{"formula": "SrPbTeO6", "sg": "P312, no. 149", "xc": "DFT-LDA", "remark": "doubtful: it includes the strain energy of another functional's geometry", "heat of formation [eV/atom]": -1.9}
{"formula": "NaAlVO4", "sg": "I-4", "xc": "OFR2", "max. atomic spin moment m_s [μB]": 0.889}
{"formula": "Mg3Zn3GeO8", "sg": "C2/m, no. 12", "xc": "HSE", "average volume per atom [A^3/atom]": 10}
{"formula": "NaSrZnBi", "sg": "F-43m, no. 216", "xc": "vdW-DF2", "lowest zone-center optical phonon frequency (negative if imaginary) [1/cm]": 64.85}
{"formula": "FePSe", "sg": "Pmn21", "xc": "HSE", "calculated band gap [eV]": 0.0}
{"formula": "LiIn5", "sg": "P4/mmm, no. 123", "xc": "DFT-LDA", "DOS within ~0.2 eV of E_F [states/eV per atom]": 0.456}
{"formula": "tetragonal lead titanium oxide", "case": "shear strain of +0.75% between the [001] and [100] directions", "xc": "HSE", "calculated band gap [eV]": 3.1}
{"formula": "InGa3Al3N7", "sg": "R3m, no. 160", "xc": "r2SCAN-L", "directional harmonic mean hole mass ⟨1/m_h*⟩⁻¹ [m_0]": 0.678}
{"formula": "V6Mo3MnCr2", "sg": "Cmmm, no. 65", "case": "+1.2% [010] uniaxial strain", "xc": "r²SCAN", "lattice parameter a [Å]": 4.166, "unit-cell parameter b [Å]": 12.76, "cell length c [Å]": 5.957, "volumetric mass density [g cm⁻³]": 7.888, "average nearest-neighbour interatomic distance [Å]": 2.541, "min. Mn–1NN distance [Å]": 2.520}
{"formula": "LaIn2BiTeS3", "sg": "Pm, no. 6", "xc": "HSE", "calculated band gap [eV]": 0.9}
{"formula": "CsK2Co3Se6", "sg": "C2/m, no. 12", "xc": "r²SCAN", "heat of formation [eV/atom]": -0.7}
{"formula": "CuNi4Zn5", "sg": "P4/mmm, no. 123", "xc": "r²SCAN", "average volume per atom [A^3/atom]": 12}
{"formula": "CaMgAu2Sn", "sg": "I-4m2, no. 119", "xc": "OFR2", "calculated band gap [eV]": 0.0}
{"formula": "Si3Te4", "sg": "R-3m", "xc": "DFT-LDA", "remark": "doubtful: it includes the strain energy of another functional's geometry", "heat of formation [eV/atom]": 0.0}
{"formula": "CaAlIn", "sg": "I4/mmm", "xc": "PET-OMat-S (machine-learned potential)", "bulk modulus B [GPa]": 40}
{"formula": "Ta3Ga2B2", "sg": "Immm, no. 71", "xc": "PET-OMAD-S (machine-learned potential)", "heat of formation [eV/atom]": -0.3}
{"formula": "Al5Sn", "sg": "Cmmm, no. 65", "case": "lattice fixed to that of Al5Ge", "xc": "AM05", "DOS within ~0.2 eV of E_F [states/eV per atom]": 0.399}
{"formula": "MgAg2SiS4", "sg": "I-4", "xc": "AK13", "directional harmonic mean hole mass ⟨1/m_h*⟩⁻¹ [m_0]": 1.584}
{"formula": "ordered Y2Se0.5S1.5Te", "sg": "C2, no. 5", "xc": "r²SCAN", "average volume per atom [A^3/atom]": 31}
{"formula": "BaCaPd2Al4", "sg": "Amm2", "xc": "r²SCAN", "remark": "doubtful: two programs disagree under PBEsol", "cell length c [Å]": 11.37}
{"formula": "Ti3TaIn2", "sg": "P-3m1, no. 164", "xc": "rev-vdW-DF2", "DOS within ~0.2 eV of E_F [states/eV per atom]": 0.767}
{"formula": "RbLiBr2", "sg": "Immm", "case": "-1.5% uniaxial strain along [100]", "xc": "GGA-PBEsol", "average volume per atom [A^3/atom]": 30, "measured": "unstrained RbLiBr2 (Cmcm): volume = 31.56 Å³/atom (diffraction)"}
{"formula": "HfTiCu", "sg": "P4/nmm, no. 129", "xc": "HSE", "DOS within ~0.2 eV of E_F [states/eV per atom]": 0.371, "VRH shear modulus G [GPa]": 59.86, "Young's modulus (Voigt–Reuss–Hill average) [GPa]": 154.7, "C11 [GPa]": 207.9, "C12 [GPa]": 75.70, "C13 [GPa]": 94.73}
{"formula": "FrCs3I4", "sg": "Cmmm, no. 65", "xc": "DD-RSH-CAM", "calculated smallest direct gap [eV]": 6.496}